Computed values

- rhombohedral Ir2Ca3 (R-3), compare: mixture: DFT-PBEsol volume calculated with the PBEsol functional 23.68 A^3/atom, PBEsol formation enthalpy ΔHf at 0 K -0.136 eV atom⁻¹, PBEsol max. site moment 0.00 Bohr magnetons
- hexagonal In3Ta6C4 (P-6m2), compare: mixture: DFT-PBEsol volume calculated with the PBEsol functional 14.57 A^3/atom, PBEsol formation enthalpy ΔHf at 0 K -0.507 eV atom⁻¹
- orthorhombic RhTiAs (Pnma), compare: structure: DFT-PBEsol volume calculated with the PBEsol functional 14.66 A^3/atom, PBEsol formation enthalpy ΔHf at 0 K -0.942 eV atom⁻¹; vs expt.: volume = 14.88 Å³/atom (diffraction)
- orthorhombic SnPd (Pnma), compare: mixture: DFT-PBEsol volume calculated with the PBEsol functional 18.96 A^3/atom, PBEsol formation enthalpy ΔHf at 0 K -0.566 eV atom⁻¹; vs expt.: volume = 18.74 Å³/atom (diffraction)